Calculations on Sr$_2$TeCl$_2$ (P$\bar{3}$m1, no. 164) with r²SCAN+rVV10 yield a volume per atom of 31.7 Å³ per atom.
In experiments on Pb (Fm-3m), the volume is 30.33 Å³/atom (diffraction). Calculations on Pb (Im-3m) with r2SCAN yield a volume per atom of 31.1 Å³ per atom.
Calculations on Al2Ti2O7 (C2/c) (at 6 GPa) with r2SCAN yield a volume per atom of 11.2 Å³ per atom.
Calculations on C2Cl4N3P (Cmcm) (at 1.5 GPa) with LDA yield a volume per atom of 16.6 Å³ per atom.
Measurements on CaPb3 (Pm-3m) find a volume of 29.25 Å³/atom (diffraction). With SCAN, we obtain for CaPb$_3$ (Pm$\bar{3}$m, no. 221) a volume per atom of 29.1 Å³ per atom.
With PBEsol, we obtain for IrPt$_2$PdSi$_4$ (Pm, no. 6) a volume per atom of 14.6 Å³ per atom.
With r2SCAN, we obtain for Nb2Ru3IrCo2 (Pmm2) a volume per atom of 13.7 Å³ per atom.
Calculations on In$_6$PSb$_5$ (Pmm2, no. 25) with r2SCAN yield a volume per atom of 33.5 Å³ per atom.
Calculations on K$_2$LiSb (Cmcm, no. 63) with WC yield a volume per atom of 35.0 Å³ per atom.
Experimentally, unstrained Cu3Sn (Cmcm) has a volume of 14.27 Å³/atom (293 K, diffraction). Calculations on Cu$_3$Sn (P6$_3$/mmc, no. 194) (biaxial ε$_∥$ = -1.2%, (11$\bar{2}$0) plane) with r2SCAN yield a volume per atom of 14.0 Å³ per atom.
Calculations on InSbF$_6$ (C2/m, no. 12) (uniaxially strained by -1.5% along [100]) with r2SCAN yield a volume per atom of 17.5 Å³ per atom.
Calculations on Ag$_5$Cu (P4/mmm, no. 123) with MACE-MPA-0 (machine-learned potential) yield a volume per atom of 17.0 Å³ per atom.
With MACE-MPA-0 (machine-learned potential), we obtain for NiCuO6 (R-3) a volume per atom of 9.8 Å³ per atom.
Calculations on Hf$_3$PtS$_7$Se (P3m1, no. 156) with MACE-MPA-0+D3(BJ) (machine-learned potential) yield a volume per atom of 20.9 Å³ per atom.
With HSE06, we obtain for NiCu$_3$Al (I4mm, no. 107) (P = 5 GPa) a volume per atom of 11.7 Å³ per atom.
Calculations on AgAl$_3$P$_2$Se$_2$ (P$\bar{4}$m2, no. 115) with HSE06 yield a volume per atom of 22.6 Å³ per atom.
With HSE06+D3, we obtain for α-nitrogen (N) (initialized in the P213 phase) (remark: doubtful: two programs disagree under rev-vdW-DF2) a volume per atom of 21.3 Å³ per atom.
Calculations on ordered Ga$_{0.8}$Al$_{0.2}$P (R3m, no. 160) (biaxial ε$_∥$ = +1.6%, (0001) plane) with r2SCAN yield a volume per atom of 20.8 Å³ per atom.
As measured, C8H14O6S2 (P-1) has a volume of 9.25 Å³/atom (120 K, diffraction). Calculations on C$_8$H$_{14}$O$_6$S$_2$ (P$\bar{1}$, no. 2) with PBEsol+D3 yield a volume per atom of 8.4 Å³ per atom.
With rev-vdW-DF2, we obtain for MoReTe$_4$ (Pmmn, no. 59) a volume per atom of 25.6 Å³ per atom.
Calculations on Rb4NaLiB2P4 (Cm) with WC yield a volume per atom of 27.3 Å³ per atom.
Calculations on C$_2$Cl$_{16}$Si$_6$ (P$\bar{1}$, no. 2) (P = 1.5 GPa) with HSE06+D3(BJ) yield a volume per atom of 22.0 Å³ per atom.
Calculations on Sr$_2$PtH$_4$ (I4/mmm, no. 139) with vdW-DF-cx yield a volume per atom of 14.3 Å³ per atom.
Calculations on MgNiO2 (Pmmm) with PBEsol yield a volume per atom of 9.0 Å³ per atom.